{"compound": "NiZnSn2", "space_group": "P-3m1", "method": "GGA-PBEsol", "remark": "without LO-TO splitting", "ω_max(Γ) [cm-1]": 236}
{"compound": "WMoS2Se2", "space_group": "P-6m2", "system": "+1% biaxial strain in the (0001) plane, other dimensions held", "method": "PBE+D3(BJ)", "remark": "without LO-TO splitting", "ω_max(Γ) [cm-1]": 450}
{"compound": "ε-HfH2", "method": "GGA-PBEsol", "remark": "without LO-TO splitting", "ω_max(Γ) [cm-1]": 1375}
{"compound": "Ga4TeSe2S", "space_group": "P3m1", "method": "PBE+D3(BJ)", "remark": "without LO-TO splitting", "ω_max(Γ) [cm-1]": 309}
{"compound": "SrBiCuS3", "space_group": "Cmcm", "method": "MACE-MPA-0 (machine-learned potential)", "remark": "without LO-TO splitting", "ω_max(Γ) [cm-1]": 280}
{"compound": "Ga2PN", "space_group": "P-4m2", "system": "at 8 GPa", "method": "PBE+D4", "remark": "without LO-TO splitting", "ω_max(Γ) [cm-1]": 537}
{"compound": "zinc-blende AlSb", "method": "BLYP", "remark": "without LO-TO splitting", "ω_max(Γ) [cm-1]": 290, "measured": "highest zone-centre phonon 319 cm⁻¹ (infrared reststrahlen reflectivity)"}
{"compound": "SnGe11", "space_group": "P3m1", "method": "GGA-PBEsol", "remark": "without LO-TO splitting", "ω_max(Γ) [cm-1]": 278}
{"compound": "Ga2AlSbAs2", "space_group": "P3m1", "method": "GGA-PBEsol", "remark": "without LO-TO splitting", "ω_max(Γ) [cm-1]": 360}
{"compound": "PtNi2", "space_group": "I4/mmm", "method": "EAM (force field)", "remark": "without LO-TO splitting", "ω_max(Γ) [cm-1]": 275}
{"compound": "TaMoN2", "space_group": "P-3m1", "method": "MACE-MPA-0 (machine-learned potential)", "remark": "without LO-TO splitting", "ω_max(Γ) [cm-1]": 533}
{"compound": "NbSe2", "system": "two-dimensional (2D) nanosheet, on the lattice of NbS2", "method": "GGA-PBEsol", "remark": "without LO-TO splitting", "ω_max(Γ) [cm-1]": 318}